PBEsol gives Sr4IrAu (101) in P4/mmm (t_film = 12.7 Å) a theoretical bandgap energy of 0.00 eV.

PBEsol gives the (101) surface of Ti5RhPd4 in P4/mmm (8.4 Å film) a theoretical bandgap energy of 0.00 eV.

PBEsol gives PdSnS (001) in P2_13 (t_film = 12.2 Å) a theoretical bandgap energy of 0.19 eV.

r2SCAN-L gives Ta2RuSi2 (100) in C2/m (t_film = 8.6 Å) a theoretical bandgap energy of 0.00 eV.

In the lab, SnO2 (rutile, P42/mnm) shows a band gap of 3.8 eV (powder, UV-vis-NIR diffuse reflectance). evGW0@r2SCAN gives tin(IV) oxide (SnO2) in C2/m a theoretical bandgap energy of 3.39 eV.

TASK gives the (100) surface of BaMgAsF in P4/nmm (13.1 Å film) a theoretical bandgap energy of 2.75 eV.

HSE06 predicts that RuCo2GeSi2 (110) in P4mm (t_film = 4.1 Å) has a theoretical bandgap energy of 0.00 eV.

HSE06 gives the (001) face of barium tellurate (BaTeO4) in P2_1/c (t_film = 6.8 Å) a theoretical bandgap energy of 4.32 eV.

HSE06 predicts that the (110) surface of Zr2Ti2CrN5 in I4mm (6.6 Å film) (remark: not the ground state) has a theoretical bandgap energy of 0.00 eV.

LDA gives Pb3SnS4 in C2/m (remark: doubtful: the gap is so narrow that the bands may be crossed or inverted) a theoretical bandgap energy of 0.10 eV.

SOGGA predicts that the (010) surface of TaW3 in Immm (9.0 Å film) has a theoretical bandgap energy of 0.00 eV.

HSE06 predicts that SrYPb6 in Fm-3m has a theoretical bandgap energy of 0.00 eV.